First-principles data

[PBEsol] MnS (space group R-3m, No. 166), (0001)-plane biaxial strain: +0.8%: cell volume per atom = 16.1 A^3/atom; vs lab value: unstrained MnS (F-43m): volume 21.95 Å³/atom (diffraction)
[PBEsol] Li5AsO (space group F-43m, No. 216): cell volume per atom = 15.0 A^3/atom
[optB88-vdW] Li2PdGa (space group F-43m, No. 216): cell volume per atom = 14.1 A^3/atom
[SevenNet-0+D3(BJ) (machine-learned potential)] Cu2TiWO6 (space group R3), at 6 GPa: cell volume per atom = 10.4 A^3/atom